First-principles data

LDA (VWN) run on AlCoMn (I4mm, #107) finished: net magnetic moment μ = 0.87 Bohr magnetons per atom
WC run on AlEu₂Pd₂ (Fdd2, #43) finished: net magnetic moment μ = 2.78 Bohr magnetons per atom
PBEsol run on CoMn₄Ta₅ (P4/mmm, #123), at 16 GPa finished: net magnetic moment μ = 0.13 Bohr magnetons per atom
SOGGA run on Ca4AgTiN2 (Amm2) finished: net magnetic moment μ = 0.38 Bohr magnetons per atom
OFR2 run on EuSe2 (Immm) finished: net magnetic moment μ = 2.00 Bohr magnetons per atom [measured: EuSe2 (tetragonal, I4/mcm): saturation moment per atom 2.333 μB (single crystal, in a saturating field, 2 K, isothermal magnetisation)]
r²SCAN run on Co₅Cu₃ (R3̄m, #166) finished: net magnetic moment μ = 1.13 Bohr magnetons per atom
PBEsol run on Co₂MnNi₉ (P4/mmm, #123) finished: net magnetic moment μ = 1.05 Bohr magnetons per atom
rev-vdW-DF2 run on Ru6Cd5P (Immm) finished: net magnetic moment μ = 0.16 Bohr magnetons per atom
PBEsol run on Cu₃NiPt₄ (P4/mmm, #123), +3% uniaxial strain along [100] finished: net magnetic moment μ = 0.19 Bohr magnetons per atom
LDA+SOC run on AuFeY₂ (P4/mmm, #123), +1.5% biaxial strain in the (001) plane (remark: doubtful) finished: net magnetic moment μ = 0.03 Bohr magnetons per atom
LDA run on AlCoNb (P6₃/mmc, #194), on the lattice of NbRuCo finished: net magnetic moment μ = 0.00 Bohr magnetons per atom
LDA run on Co2Al3 (I4/mmm), at 3 GPa finished: net magnetic moment μ = 0.10 Bohr magnetons per atom
r²SCAN run on Al₂Mg₂MnS₆ (C2/m, #12) finished: net magnetic moment μ = 0.45 Bohr magnetons per atom
PBEsol+SOC run on Al₄Co₅Cu (P4/mmm, #123), at 5 GPa finished: net magnetic moment μ = 0.07 Bohr magnetons per atom
PBEsol+SOC run on PuMg2 (Fd-3m) finished: net magnetic moment μ = 1.88 Bohr magnetons per atom
r2SCAN+rVV10 run on Se₈SnTi₂V (P3m1, #156), on the lattice of W2VSnSe8 finished: net magnetic moment μ = 0.09 Bohr magnetons per atom